With mBEEF, we obtain for the (100) facet of Nb3Al2 (space group P4/mbm) (17.4 Å thick layer) a density of states N(E) averaged over approximately E_F ± 0.2 eV of 0.603 states/eV per atom.
With HSE12s, we obtain for the (11-20) facet of SrMgPd4Sn2 (space group R-3m) (9.0 Å thick layer) a work function φ of 3.94 eV.
With r²SCAN+rVV10, we obtain for a neutral O vacancy (site 2 of 2) in K2PbCr2O8 (space group R-3m) (26-atom cell, from the pure elements) a formation energy E_f of 3.21 eV.
With optB88-vdW, we obtain for antifluorite lithium sulphide a volume of 15.8 Å^3/atom. In experiments on it, the volume is 15.62 Å³/atom (diffraction).
Calculations on a neutral zirconium monovacancy in ZrTi3C3N (space group R3m) (32-atom supercell, elemental reference states) with DFT (PBEsol) yield a formation energy E_f of 6.73 eV.
Calculations on Co4Zn (space group I4/m) with DFT (r2SCAN) yield a density of states N(E) averaged over approximately E_F ± 0.2 eV of 0.682 states/eV per atom, a spin polarization ratio near the Fermi energy of -59.19 % and a largest local spin magnetic moment μ_spin of 1.837 Bohr magnetons.
With vdW-DF2, we obtain for the (11-20) facet of SrCuAs (space group P-6m2) (6.2 Å thick layer) a density of states N(E) averaged over approximately E_F ± 0.2 eV of 0.187 states/eV per atom.
With hybrid DFT (HSE06), we obtain for the (010) facet of In2PSb (space group P21/m) (5.5 Å thick layer) a computed VBM–CBM gap of 0.00 eV.